We ran r2SCAN on Sc2TiNbN4 (P2/m) and found that its N 2p orbital occupancy per atom is 4.2 and its nitrogen 2p band centre (filled states only, Fermi level at zero) is -4.99 eV.
We ran r2SCAN on Ir-193 Mossbauer data on SnIrY2 (P21/m) and found that its Ir Mössbauer shift δ (w.r.t. Ir metal) is 2.05 mm/s.
We ran r2SCAN on La8Si5As (I-4) and found that its mean atomic volume is 29.0 Å3/atom.
We ran r2SCAN+U on Mn3Fe3Te2O16 (P1) and found that its average Bader volume of Mn is 7.3 Å³, its average Bader volume of Fe is 7.8 Å³, its average Bader volume of Te is 8.7 Å³ and its average Bader volume of O is 13.4 Å³.
When InZrTaO6 (P-31c) is calculated with r2SCAN, the Vzz at the O nucleus is 4.88 ×10²¹ V/m², the EFG asymmetry parameter η at the O site is 0.34, the O quadrupolar coupling magnitude is 3.02 MHz and the highest O NQR frequency is 0.887 MHz.
We ran r2SCAN on AlB2-type Al2Th and found that its interband imaginary permittivity ε″ at 3 eV is 15 and its interband imaginary permittivity ε″ at 5 eV is 11.
We ran r2SCAN+rVV10 on DyNd2Rb3Se6 (C2/m) and found that its electron mass parallel to the b-axis is 0.47 m_e, its effective electron mass in the a direction is 0.47 m_e and its me* (⊥ ab) is 0.71 m_e.
When In2PbS4 (Pnma) is calculated with r2SCAN, the K0 is 63 GPa.
We ran HSE06 on KAg3Mg4F12 (Im-3) and found that its calculated Eg (direct) is 4.59 eV and its calculated Eg^SOC is 4.50 eV.
When ZnSiO3 (C2/c) is measured, the volume is 11.05 Å³/atom (diffraction). We ran r2SCAN on ZnSiO3 (zinc metasilicate) (Ibam) and found that its mean atomic volume is 12.4 Å3/atom.
We ran r2SCAN on Al4Au3Ba2Si (P-4m2) and found that its formation enthalpy is -0.56 eV per atom.
When Au7Ag4Ge (P-1) is calculated with r2SCAN, the Ag 4d orbital occupancy per atom is 9.9, the silver 4d band centre (filled states only, Fermi level at zero) is -4.52 eV, the Au 5d orbital occupancy per atom is 9.7, the gold 5d band centre (filled states only, Fermi level at zero) is -4.42 eV, the Ge 4s orbital occupancy per atom is 1.7 and the germanium 4s band centre (filled states only, Fermi level at zero) is -8.56 eV.
We ran r2SCAN on Al3Mn2Si2 (Cm) and found that its Mn–Si nearest-neighbor distance is 2.36 Å, its Al–Si nearest-neighbor distance is 2.50 Å, its Mn–Al nearest-neighbor distance is 2.50 Å and its Al–Al nearest-neighbor distance is 2.52 Å.
We ran r2SCAN+rVV10 on C24H16Au2N8Pt (P-1) and found that its mean atomic volume is 10.7 Å3/atom.
When Sn-119 Mossbauer data on Sn2BaAs2 (R-3m) is calculated with r2SCAN+rVV10, the isomer shift at Sn nuclei (CaSnO3 or SnO2 standard) is 2.80 mm/s, the quadrupolar splitting for Sn is 0.58 mm/s, the Vzz at the Sn nucleus is -6.97 ×10²¹ V/m² and the EFG asymmetry parameter η at the Sn site is 0.00.
We ran r2SCAN on BaPt2SnSb (P21/m) and found that its unscreened intraband plasma energy is 3.83 eV, its minimum unscreened plasma energy over polarizations is 2.11 eV, its ħω of the lowest plasmon is 12.08 eV, its negative of the ratio of the real to the imaginary part of the permittivity at 633 nm is 0.52, its solar absorptivity of the opaque material is 42 % and its luminous transmittance T_lum for a 10 nm thin film is 36 %.
When Cu2Fe3VP6O24 (P1) is calculated with r2SCAN+U, the conduction-band effective mass is 17.00 m_e.
We ran r2SCAN on Na3InAs2 (P21/c) and found that its conduction-band effective mass is 0.11 m_e.
When Ga6NiY (P4/mmm) is calculated with r2SCAN, the Vzz at the Y nucleus is 4.50 ×10²¹ V/m², the EFG asymmetry parameter η at the Y site is 0.00, the Vzz at the Ni nucleus is 0.34 ×10²¹ V/m², the EFG asymmetry parameter η at the Ni site is 0.00, the Ni quadrupolar coupling magnitude is 1.34 MHz and the highest Ni NQR frequency is 0.668 MHz.
When NbHfSi2P2 (P4mm) is calculated with r2SCAN, the Vzz at the Hf nucleus is 0.58 ×10²¹ V/m², the EFG asymmetry parameter η at the Hf site is 0.00, the Hf quadrupolar coupling magnitude is 47.6 MHz, the highest Hf NQR frequency is 10.2 MHz, the Vzz at the Nb nucleus is -4.00 ×10²¹ V/m² and the EFG asymmetry parameter η at the Nb site is 0.00.
We ran r2SCAN+rVV10 on OsRbCl2F6 (Pmmn) and found that its magnetic moment is 0.00 Bohr magnetons per atom.
When La3Mg2Au2Si4 (Immm) is calculated with r2SCAN, the density of electronic states at εF is 0.40 per eV per atom.
When Ce3As2N2 (C2/m) is calculated with r2SCAN, the Ce 5d orbital occupancy per atom is 1.9, the normalized first moment of the occupied Ce 5d projected density of states about the VBM is -2.71 eV, the Ce 4f orbital occupancy per atom is 1.0, the normalized first moment of the occupied Ce 4f projected density of states about the VBM is -1.24 eV, the As 4s orbital occupancy per atom is 1.5 and the normalized first moment of the occupied As 4s projected density of states about the VBM is -9.64 eV.
We ran r2SCAN on Li4Be3(AsO4)3Cl (P-43n) and found that its average Bader volume of Li is 3.3 Å³, its average Bader volume of Be is 1.4 Å³, its average Bader volume of As is 7.6 Å³, its average Bader volume of O is 16.4 Å³ and its average Bader volume of Cl is 41.2 Å³.